Sc3TaO7 (Cmmm, no. 65)
functional: DFT (PBE)
calculated bandgap: 2.69 eV

ZrTiTa2Si2 (Amm2, no. 38), under 6 GPa pressure
functional: r2SCAN meta-GGA
calculated bandgap: 0.00 eV

ZrTi3S8 (P-4m2)
functional: GFN1-xTB (tight binding)
remark: doubtful: it relaxed to a cell whose proportions differ from the given one's by over 8%
calculated bandgap: 0.48 eV

MnNiCl4 (Cmmm), +1.5% shear strain between [001] and [010]
functional: DFT (PBE)
remark: doubtful: the gap is so narrow that the bands may be crossed or inverted
calculated bandgap: 0.10 eV

PbNb2O6 (R3), +1.5% biaxial strain in the (0001) plane, other dimensions held
functional: DFT (PBE)
calculated bandgap: 2.58 eV

NaLiS2 (P6_3/mmc, no. 194), under biaxial strain of +3% in the (0001) plane, other dimensions fixed
functional: GW (G0W0@PBE)
calculated bandgap: 2.70 eV

HfZr2TiO8 (Amm2), at 16 GPa
functional: DFT (PBE)
calculated bandgap: 2.77 eV

CaSrTi2O6 (P4/mmm), at 1.5 GPa
functional: DFT (PBE)
calculated bandgap: 1.85 eV

Ga5BAs6 (P3m1), -1.5% biaxial strain in the (10-10) plane
functional: optB86b-vdW
calculated bandgap: 0.00 eV

SnSi3O8 (C2, no. 5)
functional: HSE06@PBE
calculated bandgap: 5.43 eV

ReSTe (P-6m2, no. 187)
functional: PBE+D3(BJ)
calculated bandgap: 0.00 eV

Y2O3 (Pbcn, no. 60)
functional: DFT-LDA
calculated bandgap: 4.25 eV
observed: Y2O3 (bixbyite, Ia-3): band gap 5.5 eV

Ti3IrSi4 (Pm, no. 6), -2.25% strain applied along the [100] axis
functional: DFT (PBEsol)
calculated bandgap: 0.00 eV

InAlN2 (P3m1, no. 156), under biaxial strain of -0.5% in the (0001) plane
functional: HSE06@PBE
calculated bandgap: 2.04 eV
observed: Al0.5In0.5N (alloy, wurtzite, P63mc): optical gap 2.56 eV (film, sputtered on sapphire, degenerate n-type 10^20-10^21 cm-3, Burstein-Moss shifted)

Hf3ZrO8 (Amm2, no. 38), -2.4% strain applied along the [010] axis
functional: HSE06@PBE
calculated bandgap: 6.35 eV

Ti2GeO6 (C222)
functional: HSE06 hybrid DFT
calculated bandgap: 5.35 eV

Ga3Al2N4As (R3m, no. 160)
functional: HSE06 hybrid DFT
calculated bandgap: 0.00 eV

BaSn3O4, nanosheet, with the lattice vectors of PbSn3O4
functional: HSE06 hybrid DFT
calculated bandgap: 2.33 eV

Mn2Sb (P4/nmm, no. 129), FM ordering
functional: DFT (PBEsol)
calculated bandgap: 0.00 eV

hexagonal diamond Si, +2.4% strain applied along the [0001] axis
functional: GW (G0W0@LDA)
remark: doubtful: the step to a band edge, which was taken from another method's bands, may not hold here
calculated bandgap: 1.09 eV
observed: unstrained Si (4-layer polytype, P63/mmc): band gap 1.2 eV (optical transmission)

Cd3ZnSe4 (P-43m, no. 215), with the lattice vectors of Cd3ZnS4
functional: r2SCAN meta-GGA
calculated bandgap: 1.46 eV

Ga8P3As5 (P2, no. 3), under uniaxial strain of -2.25% in the [100] direction, other dimensions fixed
functional: MS2
calculated bandgap: 1.39 eV

ScSbGe2Te2 (P4mm)
functional: DFT (PBEsol)
calculated bandgap: 0.00 eV

In2Ga3AlAs6 (P3m1)
functional: PBE+D3(BJ)
calculated bandgap: 0.00 eV